Computed values

## SnCd2F6 (Cmmm)
PET-MAD-S 1.6 (machine-learned potential) results
GH: 27.79 GPa
VRH Young's modulus: 76.16 GPa
highest Γ-point phonon frequency of the simulation cell: 375.6 1/cm
relative energy vs. I4/mmm ordering: -0.995 meV per atom
ν (Hill average): 0.370
polycrystalline longitudinal sound velocity: 4.732 km s⁻¹

## SnSi5C3Ge3 (Cm)
SevenNet-0 (machine-learned potential) results
GH: 36.40 GPa
VRH Young's modulus: 97.24 GPa
ν (Hill average): 0.336
polycrystalline longitudinal sound velocity: 5.716 km s⁻¹
polycrystalline transverse sound velocity: 2.843 km s⁻¹
Debye temperature ΘD from the average sound velocity: 378.8 K

## cubic titanium(IV) carbide
PET-OMat-S (machine-learned potential) results
GH: 161.0 GPa
VRH Young's modulus: 395.0 GPa
elastic stiffness coefficient c11: 482.2 GPa
elastic stiffness coefficient c12: 120.5 GPa
elastic stiffness coefficient c44: 149.0 GPa
ν (Hill average): 0.227
observed: shear modulus = 186 GPa (single crystal, 298 K, carbon-deficient, C/Ti 0.91), Young's modulus = 430 GPa (whisker), C11 = 500 GPa (cubic, single crystal, 298 K), C12 = 113 GPa, C44 = 178 GPa (single crystal, 298 K), Poisson's ratio = 0.188 (NaCl type, ceramic, 296 K, hot pressed, porosity below 2%)

## La2Ag4MgTl (P4/mmm)
PET-MAD-S 1.6 (machine-learned potential) results
GH: 6.48 GPa
VRH Young's modulus: 18.73 GPa
elastic stiffness coefficient c11: 66.27 GPa
elastic stiffness coefficient c12: 50.19 GPa
elastic stiffness coefficient c13: 52.80 GPa
elastic stiffness coefficient c33: 66.31 GPa

## cubic CsGeI3 (Pm-3m)
CHGNet 0.3.0 (machine-learned potential) results
GH: 4.06 GPa
VRH Young's modulus: 11.42 GPa
elastic stiffness coefficient c11: 25.12 GPa
elastic stiffness coefficient c12: 17.48 GPa
elastic stiffness coefficient c44: 4.23 GPa
ν (Hill average): 0.405

## Ti3SiS8 (No. 12)
SevenNet-0 (machine-learned potential) results
GH: 38.15 GPa
VRH Young's modulus: 93.38 GPa

## TiMoCoNi (No. 216)
EAM (force field) results
GH: 34.83 GPa
VRH Young's modulus: 96.52 GPa
elastic stiffness coefficient c11: 152.3 GPa
elastic stiffness coefficient c12: 134.9 GPa
elastic stiffness coefficient c44: 79.11 GPa
ν (Hill average): 0.386

## SnPbSi6 (R3m)
PET-MAD-S 1.6 (machine-learned potential) results
GH: 37.63 GPa
VRH Young's modulus: 95.58 GPa
elastic stiffness coefficient c11: 125.9 GPa
elastic stiffness coefficient c12: 46.72 GPa
elastic stiffness coefficient c13: 36.73 GPa
elastic stiffness coefficient c33: 131.1 GPa

## Ge3Si3N8 (R-3m)
SevenNet-0 (machine-learned potential) results
GH: 153.4 GPa
VRH Young's modulus: 386.2 GPa
elastic stiffness coefficient c11: 522.6 GPa
elastic stiffness coefficient c12: 159.9 GPa
elastic stiffness coefficient c13: 111.6 GPa
elastic stiffness coefficient c33: 587.8 GPa

## HfSiC2 (No. 186)
SevenNet-l3i5 (machine-learned potential) results
GH: 53.59 GPa
VRH Young's modulus: 145.0 GPa
elastic stiffness coefficient c11: 269.7 GPa
elastic stiffness coefficient c12: 119.4 GPa
elastic stiffness coefficient c13: 107.8 GPa
elastic stiffness coefficient c33: 268.9 GPa

## ScAuGa (P63mc)
PET-MAD-S 1.6 (machine-learned potential) results
GH: 40.39 GPa
VRH Young's modulus: 105.6 GPa
elastic stiffness coefficient c11: 182.9 GPa
elastic stiffness coefficient c12: 99.55 GPa
elastic stiffness coefficient c13: 64.37 GPa
elastic stiffness coefficient c33: 87.08 GPa

## Bi2SbSe3 (P3m1)
LDA results
GH: 27.07 GPa
VRH Young's modulus: 68.25 GPa
elastic stiffness coefficient c11: 95.13 GPa
elastic stiffness coefficient c12: 30.57 GPa
elastic stiffness coefficient c13: 32.88 GPa
elastic stiffness coefficient c33: 56.78 GPa

## InGaAlAs3 (No. 156)
SevenNet-0 (machine-learned potential) results
GH: 22.05 GPa
VRH Young's modulus: 58.07 GPa
elastic stiffness coefficient c11: 86.32 GPa
elastic stiffness coefficient c12: 38.23 GPa
elastic stiffness coefficient c13: 33.01 GPa
elastic stiffness coefficient c33: 94.62 GPa

## ordered CuGa0.5In0.5O2 (No. 164)
MACE-MPA-0 (machine-learned potential) results
GH: 43.82 GPa
VRH Young's modulus: 118.1 GPa
elastic stiffness coefficient c11: 176.9 GPa
elastic stiffness coefficient c12: 83.61 GPa
elastic stiffness coefficient c13: 87.24 GPa
elastic stiffness coefficient c33: 336.9 GPa

## InScAl2Se6 (Cm)
MACE-MPA-0+D3(BJ) (machine-learned potential) results
GH: 21.43 GPa
VRH Young's modulus: 56.39 GPa
ν (Hill average): 0.316
polycrystalline longitudinal sound velocity: 4.062 km s⁻¹
polycrystalline transverse sound velocity: 2.108 km s⁻¹
Debye temperature ΘD from the average sound velocity: 244.6 K

## WSeTe (No. 187)
PET-MAD-S 1.6+D3(BJ) (machine-learned potential) results
GH: 25.16 GPa
VRH Young's modulus: 62.01 GPa
elastic stiffness coefficient c11: 143.0 GPa
elastic stiffness coefficient c12: 30.61 GPa
elastic stiffness coefficient c13: 10.12 GPa
elastic stiffness coefficient c33: 37.04 GPa